{"compound": "Hf3Ti3Mo2WCu3", "space_group": "Imm2, no. 44", "method": "PBEsol", "bulk modulus K [GPa]": 165}
{"compound": "Ti5Ag", "space_group": "Cmmm, no. 65", "method": "PBEsol", "ΔE_f [eV atom⁻¹]": 0.04}
{"compound": "Rb4HCl2Br", "space_group": "P2/m, no. 10", "system": "-1% uniaxial strain along [100]", "method": "evGW@r²SCAN", "theoretical band-gap energy [eV]": 6.98}
{"compound": "Cd4Zn4S5Se3", "space_group": "R3m, no. 160", "method": "optPBE-vdW", "remark": "doubtful: it includes the strain energy of another functional's geometry", "ΔE_f [eV atom⁻¹]": -0.72}
{"compound": "CdZn7S5Se3", "space_group": "P3m1, no. 156", "method": "PET-OMat-S+D3(BJ) (machine-learned potential)", "second-order elastic constant C44 [GPa]": 23.92, "VRH Poisson's ratio": 0.317, "polycrystalline P-wave velocity [km s⁻¹]": 4.731, "polycrystalline transverse sound velocity [km s⁻¹]": 2.448, "Θ_D (elastic) [K]": 294.4}
{"compound": "LiSrP", "space_group": "P-6m2", "method": "rSCAN", "cell volume per atom [Å^3/atom]": 22.5}
{"compound": "hexagonal InGaO3", "system": "-0.8% biaxial strain in the (11-20) plane", "method": "PET-OMat-S (machine-learned potential)", "cell volume per atom [Å^3/atom]": 11.9, "observed": "unstrained InGaO3 (P63/mmc): volume 11.42 Å³/atom (diffraction)"}
{"compound": "MgHgZn2Te4", "space_group": "P3m1, no. 156", "system": "-2% biaxial strain in the (0001) plane", "method": "r²SCAN", "remark": "without LO-TO splitting", "maximum zone-center phonon frequency (no LO-TO splitting) [1/cm]": 283}
{"compound": "Nb4Mn", "space_group": "I4/m", "method": "HSE06", "mean density of states in a window of roughly ±0.2 eV centred on E_F [states/eV per atom]": 0.764}
{"compound": "Cu2IrAg", "space_group": "Pmmm, no. 47", "method": "HSE06", "remark": "doubtful: it includes the strain energy of another functional's geometry", "ΔE_f [eV atom⁻¹]": 0.24}
{"compound": "Ga2Al3P2Sb3", "space_group": "R3m, no. 160", "system": "at 6 GPa", "method": "HSE06", "theoretical band-gap energy [eV]": 0.95}
{"compound": "Li2BiIO6", "space_group": "Fm-3m, no. 225", "method": "r²SCAN", "remark": "doubtful: two programs disagree under PBEsol", "harmonic mean of the directional hole effective masses [mₑ]": 0.546}